Computed values

Cr4WTi (F-43m) was studied in r²SCAN, where its unscreened free-carrier plasma energy ħω_p equals 4.10 eV, its lowest plasmon frequency equals 10.34 eV, its solar absorptance at zero transmittance equals 38 %, its T_lum (film thickness 10 nm) equals 8 % and its average interband ε₂ between 800 and 2500 nm equals 34. rubidium tungstate (C2/m) was studied in r²SCAN, where its bulk/shear modulus ratio equals 2.84, its vl equals 2.96 km/s, its vt equals 1.45 km/s, its average sound velocity equals 1.63 km/s, its TD equals 177 K and its amorphous limit of the lattice thermal conductivity equals 0.44 W/(m·K). Sn2TlBr5 (I4/mcm) was studied in r2SCAN+rVV10, where its average atomic basin volume of thallium from Bader analysis equals 30.1 Å^3, its average atomic basin volume of tin from Bader analysis equals 23.0 Å^3 and its average atomic basin volume of bromine from Bader analysis equals 33.7 Å^3. Within r²SCAN, Sn2Ga2La5 (Cmce) is found to have a La 5d electron count per atom (filled states) of 2.0, a centre of gravity of the occupied La 5d states with respect to the Fermi energy of -1.40 eV, a La 4f electron count per atom (filled states) of 0.1, a centre of gravity of the occupied La 4f states with respect to the Fermi energy of -0.76 eV, a Ga 4s electron count per atom (filled states) of 1.2 and a centre of gravity of the occupied Ga 4s states with respect to the Fermi energy of -5.57 eV. CsNpO2(CO3) (P63/mmc) was studied in r2SCAN+U, where its V/N equals 17.3 Å^3/atom. CeTlCs2F6 (Fm-3m) was studied in r2SCAN+U, where its calculated minimum direct band gap equals 2.28 eV and its calculated band gap with SOC equals 2.11 eV. Within r²SCAN, La2ZrRh4Sb3 (P-4m2) is found to have a net magnetic moment μ of 0.00 Bohr magnetons per atom. Within r2SCAN+U, Mn3Fr4F10 (I4/mmm) is found to have a hole eff. mass (ab plane) of 30 m₀ and a hole effective mass along the c axis of 29 m₀. ordered Rb1.5K0.5TlF3 (C2/m) was studied in r²SCAN, where its electric field gradient Vzz at K equals 0.34 ×10²¹ V/m², its asymmetry parameter of the electric field gradient at K equals 0.36, its K quadrupolar coupling magnitude equals 0.489 MHz, its highest nuclear quadrupole resonance frequency of potassium equals 0.250 MHz, its electric field gradient Vzz at Tl equals 2.20 ×10²¹ V/m² and its asymmetry parameter of the electric field gradient at Tl equals 0.01. barium tetrafluoroberyllate (Pnma) was studied in r²SCAN, where its elastic tensor component C11 equals 107 GPa, its elastic tensor component C12 equals 47.6 GPa, its elastic tensor component C13 equals 44.4 GPa, its elastic tensor component C22 equals 82.2 GPa, its elastic tensor component C23 equals 33.9 GPa and its elastic tensor component C33 equals 115 GPa. ordered FeGa0.2Al0.8 (P4/mmm) was studied in r²SCAN, where its net magnetic moment μ equals 0.00 Bohr magnetons per atom. Al5MgS8 (F-43m) was studied in r²SCAN, where its unscreened free-carrier plasma energy ħω_p equals 3.12 eV, its lowest plasmon frequency equals 1.38 eV, its width of the transparency window above the plasmon equals 1.39 eV, its solar absorptance at zero transmittance equals 69 %, its T_lum (film thickness 10 nm) equals 94 % and its average interband ε₂ between 800 and 2500 nm equals 1.4. Co2Ca3O7 (Cmc2_1) was studied in r2SCAN+U, where its E_f equals -2.13 eV per atom. Within r2SCAN+rVV10, La2GeAs (Cmcm) is found to have an average interband ε₂ between 800 and 2500 nm of 14. TiPuK2Te4 (P2/m) was studied in r2SCAN+rVV10 shifted to the HSE06 gap, where its static refractive index n(0) equals 2.73, its optical dielectric constant equals 7.47, its index of refraction at 589 nm equals 2.84, its Δn(λ → ∞) equals 0.575, its Δn at 589 nm equals 0.415 and its photon energy at which the direct absorption coefficient reaches 1 μm⁻¹ equals 1.38 eV. Within r²SCAN, Al12IrSc4 (Im-3m) is found to have a spectral reflectance R(λ) at 450 nm of 57 %, a spectral reflectance R(λ) at 550 nm of 60 %, a spectral reflectance R(λ) at 633 nm of 57 % and a spectral reflectance R(λ) at 650 nm of 57 %. Mn3MoTi2 (P4/mmm) was studied in r²SCAN, where its density of states at the Fermi energy equals 0.41 per eV per atom. Within r²SCAN, InLa5 (Cmmm) is found to have a bulk modulus B of 28 GPa. Within r²SCAN, La2MgNi3P4 (P-4m2) is found to have a Mg quadrupolar coupling magnitude of 0.383 MHz and a highest nuclear quadrupole resonance frequency of magnesium of 0.115 MHz. NiCu2S3 (Cc) was studied in r²SCAN, where its V/N equals 16.9 Å^3/atom. Within r²SCAN, NH4Zr2(PO4)3 (R3c) is found to have a hole eff. mass (ab plane) of 2.4 m₀ and a hole effective mass along the c axis of 6.3 m₀. Within r²SCAN, Sr5In4Ga (P4/mmm) is found to have a small-sphere absorption in water over the 400–700 nm range of 29 μm²/μm³ and a small-sphere absorption in water over the 700–1350 nm range of 6.5 μm²/μm³. Within r2SCAN+rVV10, Eu11Zn6As12 (C2/m) is found to have a V/N of 23.9 Å^3/atom. In experiments on it, the volume is 25.09 Å³/atom (200 K, diffraction). Al2Ta (Pnma) was studied in r²SCAN, where its Ta 5d electron count per atom (filled states) equals 4.3, its centre of gravity of the occupied Ta 5d states with respect to the Fermi energy equals -2.55 eV, its Al 3p electron count per atom (filled states) equals 2.1 and its centre of gravity of the occupied Al 3p states with respect to the Fermi energy equals -4.07 eV. LiNaKBr3 (P2_1/m) was studied in r2SCAN+rVV10, where its V/N equals 28.8 Å^3/atom. Within r²SCAN, Cr3W4 (P6/mmm) is found to have an average interband ε₂ between 800 and 2500 nm of 54. ordered SrMg0.5Zn1.5Au2 (P-4m2) was studied in r²SCAN, where its Au 5d electron count per atom (filled states) equals 9.8, its centre of gravity of the occupied Au 5d states with respect to the Fermi energy equals -4.85 eV, its Zn 3d electron count per atom (filled states) equals 10 and its centre of gravity of the occupied Zn 3d states with respect to the Fermi energy equals -7.50 eV. Within r²SCAN, RhRuMgSb (F-43m) is found to have a spectral reflectance R(λ) at 450 nm of 40 %, a spectral reflectance R(λ) at 550 nm of 52 %, a spectral reflectance R(λ) at 633 nm of 51 % and a spectral reflectance R(λ) at 650 nm of 51 %. Within r2SCAN+U+rVV10, PdCo2KCl8 (P-1) is found to have an average electron effective mass of 10.00 m₀. MoCaF6 (R-3) was studied in r2SCAN+U, where its Nv at 300 K equals 1.9e+21 per cm³ and its E(VB) − E(VB−1) in the spin channel of the valence-band maximum equals 0.00 eV. Within r2SCAN+rVV10, C18H16Cl2N2O10 (P-1) is found to have a calculated electronic band gap of 1.64 eV. Sc2RhZn (Fm-3m) was studied in r²SCAN, where its ε2 at 3 eV excluding the intraband (Drude) term equals 9.4 and its ε2 at 5 eV excluding the intraband (Drude) term equals 12.